Compound; Symmetry; System; experimental value; Functional; Result
yttrium scandium indium nitride YSc2In2N5; C2/c, no. 15; -; -; GGA-PBEsol; calculated band gap 1.51 eV
Nb-Fe-In compound Nb2Fe2In; P4/mbm, no. 127; -; -; r²SCAN; density of states within about 0.2 eV of the Fermi level 0.730 states/eV per atom
ordered ZnS0.5Se0.25Te0.25; R3m, no. 160; -; -; r²SCAN; volume 18.6 Å³/atom
ordered Zn0.4Cd0.6S0.2Se0.8; Imm2, no. 44; -; -; DD-r2SCANH; calculated band gap 2.15 eV
2H-CuAlO2; P63/mmc, no. 194; under uniaxial strain of +2.4% in the [11-20] direction, other dimensions fixed; -; vdW-DF-C09; calculated band gap 1.91 eV
foordite (SnNb2O6); -; (001) biaxial strain, ε = +4.5%; SnNb2O6 (C2/c): a = 17.12 Å (film, 20 nm, X-ray diffraction, on the paper's own axes); r²SCAN; "lattice constant a 17.95 Å; lattice constant b 5.109 Å; lattice constant c 5.419 Å; density 5.357 g/cm³; mean distance to the nearest neighbour 1.928 Å; shortest distance from Nb to its first shell of neighbours 1.845 Å"
AsOF; P21; started as P21; -; SevenNet-0+D3(BJ) (machine-learned potential); bulk modulus 13 GPa
InGa3BSb5; R3m, no. 160; -; -; GGA-PBEsol; density of states within about 0.2 eV of the Fermi level 0.068 states/eV per atom